Computed values

LuGa₂AlO₆ (Cm), +3% (001) biaxial strain, out-of-plane dimension fixed by HSE06@PBE => calculated minimum direct band gap 4.021 eV
MgAgAs-type LuAuSn, uniaxially strained by +0.8% along [001] by PBE => mass density 11.07 g/cm³, mean nearest-neighbour (NN) spacing 2.881 Å, minimum first-shell distance around Sn 2.881 Å, maximum distance from Sn to its first-shell neighbors 2.881 Å, strain averaged over the two transverse directions -0.256 %
NiBi₂HfO₆ (R3) by MACE-MPA-0 (machine-learned potential) => cell volume per atom 14 Å³/atom
Sr₂ZnSn₃O₉ (P4/mmm), under 4.5 GPa by PBEsol => cell volume per atom 13 Å³/atom
GaAl3O6 (R3), -1.5% biaxial strain in the (0001) plane by HSE06@PBE => calculated E_g 7.4 eV; vs expt.: GaAl3O6 (alloy, R-3c): band gap 7.88 eV (film, XPS energy-loss onset)
zinc-blende boron arsenide, under 4 GPa by PBE => calculated E_g 1.2 eV; vs expt.: BAs (cubic (zinc blende), F-43m) at ambient pressure: band gap 1.82 eV (single crystal, 300 K, UV-visible absorption)
ZnCd₃O₄ (P4̄3m), uniaxially strained by +1.5% along [001] by PBEsol+D3 => cell volume per atom 15 Å³/atom
Hg₅Se₂Te₃ (Cm) by SevenNet-0 (machine-learned potential) => bulk elastic modulus 35 GPa
HgRuP₂ (R3m), under 1.5 GPa by PBE => N(E) within ~0.2 eV of E_F 0.778 states/eV per atom, average Fermi velocity 3.805 10⁵ m/s
EuMnO₂ (R3̄m), biaxial ε_∥ = -1%, (0001) plane by PBE (remark: not the ground state) => lattice parameter along the a axis 3.387 Å, cell parameter along the c axis 16.21 Å, mass density 7.389 g/cm³, mean nearest-neighbour (NN) spacing 2.340 Å, minimum first-shell distance around O 2.300 Å, maximum distance from O to its first-shell neighbors 2.459 Å
AgMnAsS₃ (Cc) by MACE-MPA-0 (machine-learned potential) (remark: not the ground state) => shear modulus (VRH average) 11.36 GPa, Young's modulus (Voigt–Reuss–Hill average) 30.81 GPa, ν_VRH 0.356, speed of sound (longitudinal, polycrystalline) 3.500 km/s, transverse sound velocity v_t of the polycrystalline aggregate 1.656 km/s, elastic Debye temperature θ_D 197.1 K
Ga4Al3As7 (Cm), -2.4% biaxial strain in the (100) plane by LDA => effective mass of electrons 0.33 m0
GaAl (R3̄m), -3% (0001) biaxial strain, out-of-plane dimension fixed by PBE+D4 => N(E) within ~0.2 eV of E_F 0.372 states/eV per atom, average Fermi velocity 14.38 10⁵ m/s
1T-SnSSe, under 4 GPa by PBE+D3(BJ) (remark: doubtful) => ε(0) 21
Ta3TiC4 (Pmmm), +3% uniaxial strain along [010] by PBE => calculated E_g 0.0 eV
Sc₃InN₄ (Pm3̄m) by PBE => formation energy from the elements -1.3 eV/atom
indium monosulfide (InS) (P6₃/mmc), initialized in the NiAs-type phase by LDA (VWN) (remark: doubtful: it includes the strain energy of another functional's geometry) => relative total energy (P63/mmc phase taken as zero) 102.0 meV per atom
Zn₄Ga₂O₇ (P6₃/mmc), +1.5% strain along [112̄0], no Poisson relaxation by MACE-MPA-0 (machine-learned potential) => E_strain 1.660 meV per atom, uniaxial tensile stress (negative in compression) 2.971 GPa
In₄GeO₈ (C2/m) by PBEsol => cell volume per atom 13 Å³/atom
Li₂NbSbO₆ (R3) by PBE0@PBE => calculated minimum direct band gap 5.489 eV
Ge5SiN8 (Pm) by PBE0@PBE => calculated E_g 4.4 eV
LiAsO3 (R3m) by rVV10 => calculated minimum direct band gap 0.760 eV
HgZnTe2 (R3m) by PBEsol => bulk elastic modulus 45 GPa
AsP, sheet by HSE06@PBE => calculated E_g 1.2 eV